| crystal | space group | case | measured | functional | remark | result |
|---|---|---|---|---|---|---|
| AuAgZn2 | Fm-3m | - | volume 15.60 Å³/atom (diffraction) | PET-OMAD-S (machine-learned potential) | - | volume 15.2 Å³ per atom |
| LiH (lithium hydride) | No. 225 | - | Poisson's ratio 0.086 (polycrystal, 298 K, 6Li isotope, ultrasound), longitudinal speed of sound 10.67 km/s (polycrystal, 298 K, 6Li isotope, ultrasound), transverse speed of sound 7.18 km/s (polycrystal, 298 K, 6Li isotope, ultrasound), Debye temperature 953 K (0 to 300 K, calorimetric, 7LiH, average over temperature range) | PBE | - | Poisson's ratio (Hill average) 0.078; longitudinal speed of sound in a polycrystal 10.65 km/s; transverse speed of sound in a polycrystal 7.202 km/s; elastic Debye temperature 1167 K |
| zinc-blende beryllium sulphide | - | at 9 GPa | - | PBE+D4 | - | volume 13.0 Å³ per atom |
| LuRu2Si2 | No. 139 | - | - | PBEsol | - | energy of formation -0.89 eV per atom |
| MgAl2GeN4 | I-4 | - | - | PBEsol | - | lowest optical phonon at the zone centre (negative if imaginary) 267.6 cm⁻¹; mean electronic relative permittivity 4.904; mean lattice thermal conductivity at 300 K 81.84 W/(m K); lattice thermal conductivity across the c axis at 300 K 83.85 W/(m K); lattice thermal conductivity along the c axis at 300 K 77.82 W/(m K); mean lattice thermal conductivity at 300 K with a single isotope of each element 92.58 W/(m K) |
| WMoCSi | Pmm2 | - | - | SevenNet-0 (machine-learned potential) | doubtful: it relaxed to a cell whose proportions differ from the given one's by over 8%; without LO-TO splitting | top optical phonon 571 cm⁻¹ |
| Rb2PbCl6 (rubidium hexachloroplumbate) | No. 225 | - | - | HSE06 | - | theoretical smallest direct gap 2.401 eV |
| hcp zinc | No. 194 | -1.2% biaxial strain in the (0001) plane | unstrained Zn (hcp, P63/mmc): resistivity 6.15 μΩ cm (along c, 298 K), electron–phonon coupling constant 0.38; unstrained Zn (hexagonal, P63/mmc): resistivity 5.9 μΩ cm (single crystal, in the basal plane, 298 K) | r2SCAN | - | resistivity from phonons at 300 K (in the basal plane) 5.056 μΩ cm; resistivity from phonons at 300 K (along c) 5.535 μΩ cm; electron-phonon coupling constant λ 0.374; electrons' mean free path at 300 K 19.14 nm |
| zinc-blende CdTe | F-43m | -1.5% biaxial strain in the (110) plane | unstrained CdTe (F-43m): Poisson's ratio 0.4, Debye temperature 164 K (from elastic constants); unstrained CdTe (zincblende, F-43m): longitudinal speed of sound 3.35 km/s, transverse speed of sound 1.7 km/s (300 K) | PBEsol | - | Poisson's ratio (Hill average) 0.360; longitudinal speed of sound in a polycrystal 3.275 km/s; transverse speed of sound in a polycrystal 1.530 km/s; elastic Debye temperature 158.6 K |
| CuAu-ordered In0.5Ga0.5P | - | -1.5% biaxial strain in the (001) plane | - | PBEsol | - | lattice constant a 3.926 Å; lattice constant c 5.767 Å; density 4.604 g/cm³; mean distance to the nearest neighbour 2.402 Å; shortest distance from Ga to its first shell of neighbours 2.366 Å; longest distance from Ga to its first shell of neighbours 2.366 Å |
| ZrPtGe | No. 216 | - | - | SCAN | - | lowest optical phonon at the zone centre (negative if imaginary) 181.1 cm⁻¹ |
| CaCu5-type LaCu5 | - | - | - | r2SCAN | - | volume 15.5 Å³ per atom |
| rock-salt sodium iodide | - | - | shear modulus 8.6 GPa (rock salt, single crystal, 295 K, Hill average of single-crystal constants, ultrasonic pulse), Young's modulus 22 GPa, C11 30.07 GPa (cubic, single crystal, 300 K), C12 8.9 GPa (NaCl type, single crystal, 298 K) | PBEsol | - | hole mass (harmonic mean over directions) 0.730 m_e; shear modulus (Hill average) 9.38 GPa; Young's modulus (Hill average) 23.88 GPa; elastic constant C11 37.33 GPa; elastic constant C12 7.69 GPa |
| GaAl2BN4 | I-42m | - | - | PET-OMat-S (machine-learned potential) | - | lowest optical phonon at the zone centre (negative if imaginary) 265.8 cm⁻¹ |
| PtCuAl3 | No. 156 | on the lattice of NiCuAl3 | - | PBEsol | - | density of states within about 0.2 eV of the Fermi level 0.194 states/eV per atom; Drude plasma energy (mean over directions) 5.614 eV; Drude plasma energy (in the basal plane) 5.883 eV; Drude plasma energy (along c) 5.032 eV; resistivity times mean free path, ρλ (mean over directions) 15.05 10⁻¹⁶ Ω m²; resistivity times mean free path, ρλ (in the basal plane) 13.84 10⁻¹⁶ Ω m² |
| Au2S | Pn-3m | - | - | PBEsol | - | Poisson's ratio (Hill average) 0.479; longitudinal speed of sound in a polycrystal 2.966 km/s; transverse speed of sound in a polycrystal 0.599 km/s; elastic Debye temperature 70.73 K |
| VMoC | No. 160 | - | - | SevenNet-l3i5 (machine-learned potential) | - | energy of formation -0.26 eV per atom |
| CdZnS2 | P-4m2 | at 0.5 GPa | - | HSE06@PBE | - | theoretical smallest direct gap 2.541 eV |
| CdHgSeTe | P3m1 | - | - | LDA | without LO-TO splitting | top optical phonon 182 cm⁻¹ |
| Hf3VN4 | No. 221 | - | - | LDA | not the ground state; doubtful: it includes the strain energy of another functional's geometry | energy of formation -1.89 eV per atom |
| Ga2AlP2Sb | I-4m2 | - | - | HSE06@PBE | - | theoretical band gap 1.20 eV |
| BeZnSTe | No. 160 | - | - | r2SCAN | - | energy of formation -0.59 eV per atom |
| B2 nickel monoaluminide | - | - | volume 11.96 Å³/atom (diffraction) | PBEsol | - | volume 11.7 Å³ per atom |
| Be (beryllium) | No. 194 | +2.4% uniaxial strain along [0001] | - | MACE-MPA-0 (machine-learned potential) | - | energy relative to the unstrained cell 3.948 meV/atom; uniaxial stress, positive in tension 6.489 GPa |
| ScInN2 | P-4m2 | -2% biaxial strain in the (001) plane | - | PET-OMAD-S (machine-learned potential) | - | energy relative to the unstrained cell 5.474 meV/atom; mean in-plane stress, positive in tension -3.013 GPa |
| delafossite copper gallium oxide | - | -1.2% biaxial strain in the (0001) plane | unstrained CuGaO2 (R-3m): volume 11.32 Å³/atom (diffraction) | PBEsol | - | volume 10.7 Å³ per atom |
| ordered Zn0.75Cd0.25Se | No. 8 | - | - | PBEsol | - | bulk modulus 61 GPa |
| PtAl | No. 141 | on the lattice of PtCu | - | r2SCAN | - | resistivity times mean free path, ρλ (in the basal plane) 11.65 10⁻¹⁶ Ω m²; resistivity times mean free path, ρλ (along c) 13.73 10⁻¹⁶ Ω m² |
| GaAl2PAs2 | No. 8 | - | - | PBE | - | volume 22.8 Å³ per atom |
| Sn2GeSi | P-4m2 | +2.4% biaxial strain in the (001) plane | - | r2SCAN | - | strain normal to the (001) plane -1.977 % |
| L11 PtCu | R-3m | +3% biaxial strain in the (0001) plane | - | r2SCAN | doubtful | density of states within about 0.2 eV of the Fermi level 0.458 states/eV per atom |
| TiH2 (titanium dihydride) | No. 139 | on the lattice of ZrH2 | - | PBEsol | - | density of states within about 0.2 eV of the Fermi level 0.383 states/eV per atom; mean Fermi velocity 2.386 10⁵ m/s |